KMo2O4 (C2/c) by r2SCAN meta-GGA -> share of the equilibrium shape on its main form of face 53 %, sphericity of the equilibrium shape 0.76
InBrCl2 (Cccm) by r²SCAN+rVV10, averaged at 300 K -> mean hole mass 1.65 mₑ
Zn11Mn6Fe6O32 (C2/m) by r²SCAN+U -> shear modulus 69 GPa, Young's modulus 183 GPa
Hf3VC4 (C2/m) by r2SCAN meta-GGA -> volume 12 Å³ per atom
B14As3P11 (C2) by r²SCAN+rVV10 -> magnetic moment 0.0 μB per atom
dirhenium heptoxide (Re2O7) (P21/c), (001) slab by r2SCAN meta-GGA -> ionization energy 9.2 eV
PbCaS2 (R-3m) by r²SCAN+rVV10 -> density 5.24 g/cm³, energy above competing phases 23 meV/atom, cohesive energy 4.42 eV/atom
TiAlInZnN4 (Pc) by r2SCAN meta-GGA -> shear modulus 74 GPa, Young's modulus 194 GPa
Pd3Ni3Mo2W (Ama2), neutral Ni-site vacancy, Ni-rich by r2SCAN meta-GGA -> formation energy 1.8 eV
Ga2La (P6/mmm) by revTPSS -> volume 23 Å³ per atom; vs observed: volume 23.79 Å³/atom (diffraction)
Ti(CN2)2 (Pbcn) by the study of doping limits (r²SCAN+rVV10, against HSE06's band edges) -> n-type doping limit below the conduction-band bottom -0.13 eV
Ga2O3 (C2/c) by HSE06 hybrid DFT -> calculated band gap 3.8 eV; vs observed: Ga2O3 (phase not stated): band gap 4.6 eV (probably optical gap)
In6As2Se5S (Pmm2) by derived from a search for surface states (r²SCAN+rVV10) -> share of the crystal's semilocal gap that the face keeps 100 %
ordered Hf0.5Zr0.5O2 (P21) by r2SCAN meta-GGA -> bulk modulus 196 GPa
In3Ga27Sn2O48 (P1) by r²SCANh -> density 6.10 g/cm³
Al3SbTe3 (Cm) by the study of doping limits (r²SCAN+rVV10, against HSE06's band edges) -> p-type doping limit above the valence-band top 0.66 eV, n-type doping limit below the conduction-band bottom 0.18 eV, lower doping limit 0.18 eV
Al6ZnAs4Se4 (I-4m2) by r²SCAN+rVV10 -> density 3.99 g/cm³, cohesive energy 3.91 eV/atom
Cs7SiAs7S15 (P1) by r²SCAN+rVV10 -> volume 31 Å³ per atom
Co9LaSi4 (I4/mcm), H interstitial by r2SCAN meta-GGA -> binding energy of one added H atom 0.20 eV, volume that one added H atom takes up 2.8 Å³, change of the cell's net moment with one H atom added 0.67 μB, net moment lost on adding one H atom -0.67 μB
Be3AgNi8Si4 (Pm-3m) by r2SCAN meta-GGA -> volume 10 Å³ per atom
NbTaZnO6 (P21212) by r2SCAN meta-GGA -> formation energy -2.7 eV per atom
Ti3C (R-3m) by DFT (PBEsol) -> bulk modulus 136 GPa
diyttrium tricarbonate (Y2(CO3)3) (Amm2) by r2SCAN meta-GGA -> formation energy -2.4 eV per atom
AlGaCaSi (P3m1) by r2SCAN meta-GGA -> density 3.16 g/cm³, energy above competing phases 84 meV/atom, cohesive energy 3.66 eV/atom, states at Fermi level 0.28 per eV per atom
(221) Zn3Co surface (Pm-3m) by r²SCAN+rVV10 -> surface energy 1.5 J/m²
RbLi2Mn3SbAs2 (P4/nmm) by r2SCAN meta-GGA -> formation energy -0.6 eV per atom
BiTl3I6 (P21/c), H interstitial by the study of a defect (r²SCAN+rVV10, against HSE06's band edges) -> formation energy of interstitial H⁺ at the valence-band top 0.39 eV, defect's formation energy in mid-gap, under the growth that favours it 1.87 eV
Pd3Nb (P63/mmc) by DFT (PBEsol) -> bulk modulus 226 GPa
Bi2Pb2Cu (P4bm) by r2SCAN meta-GGA -> shear modulus 12 GPa, Young's modulus 35 GPa
RbSc15O4 (P63/mmc) by r2SCAN meta-GGA (remark: the magnetic order is undecided) -> largest atomic moment 0.48 μB, magnetisation 0.23 T, size of the spin polarisation at Fermi level 12 %, lead of parallel spins over the best other order 0.0 meV per magnetic atom
(111) PtNi2Ta surface (I4/mmm), no spin by r2SCAN meta-GGA -> work function 4.6 eV
InAu4Pd5 (Cmmm) by r2SCAN meta-GGA -> formation energy -0.2 eV per atom